{"formula": "WGeSi", "sg": "Cm", "xc": "SevenNet-l3i5 (machine-learned potential)", "compression modulus [GPa]": 200}
{"formula": "ordered W0.5Mo0.5", "sg": "R-3m", "case": "at 12 GPa", "xc": "WC", "density of electronic states g(E) within roughly 0.2 eV on either side of the Fermi level [states/eV per atom]": 0.747, "⟨v_F⟩ [10⁵ m/s]": 7.060}
{"formula": "LiPd3", "sg": "Pm-3m", "xc": "WC", "computed bandgap [eV]": 0.00}
{"formula": "wurtzite boron monoarsenide", "case": "+2% biaxial strain in the (0001) plane", "xc": "GFN1-xTB (tight binding)", "volume [Å3/atom]": 13.5, "experiment": "unstrained BAs (F-43m): volume = 13.63 Å³/atom (diffraction)"}
{"formula": "BaSrTi2O6", "sg": "Amm2", "case": "on the lattice of BaCaTi2O6", "xc": "PBE", "average electron effective mass [m_e]": 0.71}
{"formula": "GeZn3O4", "sg": "P3m1", "xc": "LDA", "remark": "doubtful: it includes the strain energy of another functional's geometry", "E_form [eV atom⁻¹]": -1.47}
{"formula": "ordered InAs0.25Sb0.75", "sg": "P-4m2", "xc": "PBEsol", "computed bandgap [eV]": 0.00}
{"formula": "wurtzite MgO", "sg": "P63mc", "case": "+2% biaxial strain in the (11-20) plane", "xc": "PBEsol", "ε_s": 6.1, "experiment": "unstrained MgO (Fm-3m): static permittivity = 9.64 (295 K, from oscillator fit to reflectance, infrared reflectance)"}
{"formula": "NaPb", "sg": "P4/mmm", "xc": "PBE", "remark": "without LO-TO splitting", "maximum zone-center phonon frequency (no LO-TO splitting) [cm^-1]": 154}
{"formula": "Rb2PtC2", "sg": "P-3m1", "xc": "PBEsol", "computed bandgap [eV]": 1.05}
{"formula": "MgHf2O5", "sg": "Cmcm", "case": "-1.6% uniaxial strain along [010]", "xc": "r2SCAN", "strain energy per atom [meV atom⁻¹]": 2.330, "uniaxial stress (+ tensile, − compressive) [GPa]": -3.483}
{"formula": "4H-carborundum", "case": "-1.2% biaxial strain in the (0001) plane", "xc": "HSE06@PBE", "computed E_g (direct) [eV]": 4.373, "experiment": "unstrained SiC (3C, F-43m): smallest direct gap = 6.0 eV (298 K)"}
{"formula": "SbTaO4", "sg": "Pmn21", "xc": "PBEsol", "E_form [eV atom⁻¹]": -2.13}
{"formula": "Mg3SnSe2Te2", "sg": "Pmmm", "xc": "r2SCAN", "a-axis lattice constant [angstrom]": 4.103, "unit cell dimension b [angstrom]": 5.987, "c-axis lattice parameter [angstrom]": 8.252, "density [g cm⁻³]": 4.954, "average nearest-neighbor distance [angstrom]": 2.872, "min. Mg–1NN distance [angstrom]": 2.799}
{"formula": "hexagonal lanthanum trichloride", "xc": "r²SCAN+D3(BJ)", "remark": "doubtful", "reciprocal of the direction-averaged inverse hole effective mass [m_e]": 1.689}
{"formula": "ThCN", "sg": "C2/m", "case": "+2% biaxial strain in the (100) plane", "xc": "HSE06", "computed E_g (direct) [eV]": 3.170}
{"formula": "TiReS4", "sg": "P-6m2", "case": "at 2 GPa", "xc": "rev-vdW-DF2", "volume change [%]": -3.779}
{"formula": "ReSSe", "sg": "P-3m1", "xc": "r²SCAN+rVV10", "DOS at E_F [states/eV per atom]": 0.619}
{"formula": "ordered SnS0.5Se1.5", "sg": "Pm", "case": "+2.4% uniaxial strain along [001]", "xc": "optB86b-vdW", "strain energy per atom [meV atom⁻¹]": 3.982, "uniaxial stress (+ tensile, − compressive) [GPa]": 2.094}
{"formula": "sinoite (disilicon dinitride oxide)", "case": "+1% biaxial strain in the (001) plane", "xc": "PBE+D3(BJ)", "reciprocal of the direction-averaged inverse hole effective mass [m_e]": 2.088}
{"formula": "ordered BaZr0.5Ti0.5O3", "sg": "P4/mmm", "case": "+2.4% biaxial strain in the (001) plane", "xc": "PBEsol", "strain perpendicular to the (001) plane [%]": -1.342}
{"formula": "ScInGa2O6", "sg": "R3", "xc": "PBEsol", "density [g cm⁻³]": 6.050, "average nearest-neighbor distance [angstrom]": 1.970, "a-axis lattice constant [angstrom]": 5.221, "c-axis lattice parameter [angstrom]": 13.79, "⟨d_NN⟩ (In site, 6-fold coordination) [angstrom]": 2.181}
{"formula": "Mg8S7Se", "sg": "P3m1", "case": "-0.5% uniaxial strain along [0001]", "xc": "HSE06@PBE", "computed bandgap [eV]": 3.76}
{"formula": "GeInSb3S7", "sg": "P3m1", "xc": "r²SCAN+rVV10", "average electron effective mass [m_e]": 0.25}
{"formula": "ordered CsSnCl1.5Br1.5", "sg": "Pmm2", "case": "+2.4% biaxial strain in the (001) plane", "xc": "PBEsol", "volume [Å3/atom]": 36.8}
{"formula": "ilmenite-type MnGeO3", "sg": "R-3", "case": "-1.2% uniaxial strain along [0001]", "xc": "HSE06", "magnetization M [μB/atom]": 0.00}
{"formula": "aluminum orthoniobate (AlNbO4)", "sg": "P-4m2", "xc": "LAK", "volume [Å3/atom]": 10.2}
{"formula": "sodium iodide (NaI)", "sg": "Fm-3m", "case": "at 1 GPa", "xc": "r2SCAN", "volume [Å3/atom]": 31.9, "experiment": "NaI (Fm-3m) at ambient pressure: volume = 33.90 Å³/atom (diffraction)"}
{"formula": "ilmenite cadmium metastannate", "sg": "R-3", "xc": "PBE", "volume [Å3/atom]": 13.8}
{"formula": "spinel MgRh2O4", "case": "-2% uniaxial strain along [001]", "xc": "PBEsol", "remark": "doubtful", "average electron effective mass [m_e]": 0.56}
{"formula": "ordered ZnSi0.5Ge0.5N2", "sg": "Pc", "case": "+2% biaxial strain in the (001) plane, other dimensions held", "xc": "mBJ", "average electron effective mass [m_e]": 0.29}
{"formula": "La2Y3LuO9", "sg": "Cm", "case": "-2% biaxial strain in the (100) plane", "xc": "SevenNet-0 (machine-learned potential)", "volume [Å3/atom]": 14.6}